At the DFT-PBEsol level, BaLi2Se4Si (space group I-42m, No. 121) shows a volume of 24.6 Å³ per atom. At the DFT (r2SCAN) level, GeTa (space group Immm, No. 71) shows a volume of 17.4 Å³ per atom. According to HSE06+D3, C6H10N4O (space group P-1, No. 2) (P = 1 GPa) has a volume of 8.8 Å³ per atom. When C6H10N4O (P-1) at ambient pressure is measured, the volume is 10.34 Å³/atom (123 K, diffraction). At the DFT (r2SCAN) level, Cd3ZnS3Te (space group Amm2) shows a volume of 21.6 Å³ per atom. According to DFT (r2SCAN), Ga2MgPt4Zr (space group Amm2, No. 38) has a volume of 16.5 Å³ per atom. According to PET-OMat-S (machine-learned potential), CaZnGe (space group P63/mmc) has a volume of 21.8 Å³ per atom. According to DFT-PBEsol, Sb2SO6 (space group Ccce) has a volume of 12.4 Å³ per atom. At the DFT (r2SCAN) level, AlTa5 (space group Cmmm, No. 65) (+0.75% uniaxial strain parallel to [010]) shows a volume of 17.7 Å³ per atom. At the DFT (r2SCAN) level, Cu2CdSiS4 (space group Pmn21) (at 2.5 GPa) shows a volume of 18.6 Å³ per atom. Experiment gives Cu2CdSiS4 (Pmn21) at ambient pressure a volume of 19.24 Å³/atom (diffraction). At the DFT-PBEsol level, K2Se2Zn (space group Ibam, No. 72) shows a volume of 28.7 Å³ per atom. According to SevenNet-0 (machine-learned potential), Ga4NbSe8 (space group C2/m, No. 12) has a volume of 25.4 Å³ per atom. At the DFT-PBEsol level, AgAuZn2 (space group P4/mmm, No. 123) shows a volume of 15.2 Å³ per atom. In the lab, AgAuZn2 (Fm-3m) shows a volume of 15.60 Å³/atom (diffraction). According to hybrid DFT (HSE06), BaZnO2 (space group P3121) has a volume of 16.9 Å³ per atom. As measured, BaZnO2 (P3121) has a volume of 16.84 Å³/atom (diffraction). According to DFT (r2SCAN), O5Ta2 (space group C2/m, No. 12) (+1.6% uniaxial strain parallel to [001]) (remark: doubtful: it relaxed to a cell whose proportions differ from the given one's by over 8%) has a volume of 17.7 Å³ per atom. In the lab, unstrained O5Ta2 (Pmmm) shows a volume of 12.73 Å³/atom (diffraction). At the CHGNet 0.3.0 (machine-learned potential) level, M-Nb2O5 shows a volume of 14.9 Å³ per atom. Experimentally, Nb2O5 (I4/mmm) has a volume of 14.29 Å³/atom (diffraction). At the DFT-PBEsol level, AlNb2TaW4 (space group C2/m, No. 12) shows a volume of 16.2 Å³ per atom.